Computed values

rSCAN gives a (100) slab of Y2VAsO8 (I-4m2) (7.1-Å-thick slab) a calculated Eg of 3.8 eV.
BEEF-vdW predicts that a neutral Co vacancy in YCoSb2 (P4/nmm) (32-atom cell) has an electronic DOS in a window of about ±0.4 eV centered on the Fermi energy of 0.575 states/eV per atom, a degree of spin polarisation around EF of -3.44 %, a cell spin magnetic moment of 5.254 μB and a maximum local spin moment of 0.905 μB.
rev-vdW-DF2 gives Ba8Mg (I4/mmm) an electronic DOS in a window of about ±0.4 eV centered on the Fermi energy of 1.509 states/eV per atom.
PBEsol predicts that NaLi2Sc6Nb3N12 (Fmm2) has a calculated Eg of 0.6 eV.
SCAN+rVV10 gives the neutral point defect Va_Ta in TaNb2Rh3 (P4/mmm) (supercell of 24 atoms) an electronic DOS in a window of about ±0.4 eV centered on the Fermi energy of 0.722 states/eV per atom.
optPBE-vdW gives the (001) surface of Hf5C4N (I4/m) (6.9 Å film) an electronic DOS in a window of about ±0.2 eV centered on the Fermi energy of 0.188 states/eV per atom.
PBEsol predicts that the point defect Zn_Al in MgY2Al (P4/mmm) (1 out of 8) has an electronic DOS in a window of about ±0.4 eV centered on the Fermi energy of 0.766 states/eV per atom.
PBEsol gives Hf3TiCr2Ir2 (I4mm) a bulk elastic modulus of 185 GPa.
LDA gives a (001) film of Ti2Rh3 (about 8 Å thick) a vacuum work function of 4.7 eV.
PET-MAD-S 1.6 (machine-learned potential) predicts that Rh4Al (I4/m) has an elastic constant C44 of 138.6 GPa and a Hill-averaged Poisson ratio of 0.313.
optB88-vdW gives a 2D slab of YSiTe3 (P-31m) (2 ML) an EA of 4.8 eV.
r2SCAN+D3(BJ) gives SnPtTa4S12 (P-1) a ΔEf of -1.0 eV/atom.
PBEsol predicts that the (10-10) surface of MgLaPd2 (R-3m) (7.8 Å film) has an electronic DOS in a window of about ±0.2 eV centered on the Fermi energy of 0.508 states/eV per atom.
HSE06+D3(BJ) gives the point defect Si_In (next to 1 In and 3 Se) in In2GaSe3 (C2/m) (1 out of 12) a calculated largest spacing between adjacent energy levels near the Fermi level of 1.528 eV and a calculated energy separation between the highest filled and lowest empty states of 0.000 eV.
PBEsol gives the point defect Pb_Y in YScCu2O2Se2 (P4mm) (1 out of 4) an energy of substitution of 5.6 eV.
HSE06 gives a (100) slab of BaBi5 (Immm) (5.1-Å-thick slab) (remark: doubtful) an electronic DOS in a window of about ±0.2 eV centered on the Fermi energy of 0.307 states/eV per atom.
When undoped BiO2 (C2/c) is measured, the optical gap is 2.0 eV (at an unstated temperature). sX-LDA gives P substituting for Bi (6-fold site) in BiO2 (C2/c) (1 in 12) a calculated largest spacing between adjacent energy levels near the Fermi level of 2.038 eV and a calculated energy separation between the highest filled and lowest empty states of 2.038 eV.
PBEsol gives a (11-20) slab of SrTiSn3 (P6_3/mmc) (13.8-Å-thick slab) a surface energy of 1.0 J/m2.
r2SCAN+SOC gives the point defect Cl_Se (site 2 of 2) in In5Se6 (C2/m) (doped with 5.56% chlorine) an electronic DOS in a window of about ±0.4 eV centered on the Fermi energy of 0.197 states/eV per atom.
LDA predicts that In2S5 (C2/m) (remark: doubtful: it includes the strain energy of another functional's geometry) has a ΔEf of -0.3 eV/atom.
r²SCAN gives Li substituting for Pd in CaYRhPd (F-43m) (1 in 8) an electronic DOS in a window of about ±0.4 eV centered on the Fermi energy of 0.427 states/eV per atom.
PET-MAD-S 1.6 (machine-learned potential) gives the neutral point defect Cu_At in Sr2CuO2At (R-3m) (42-site supercell, all Δμ = 0 relative to the elemental phases) a ΔEf of 4.2 eV.
Experimentally, Cu2CdSnS4 (I-42m) has a band gap of 1.37 eV. r²SCAN predicts that stannite copper cadmium tin sulfide has a calculated largest spacing between adjacent energy levels near the Fermi level of 0.450 eV and a calculated energy separation between the highest filled and lowest empty states of 0.313 eV.
HISS+SOC predicts that the (001) surface of BaMgO2 (Pnma) (12.0 Å film) (remark: doubtful: it includes the strain energy of another functional's geometry) has a surface energy of 0.9 J/m2.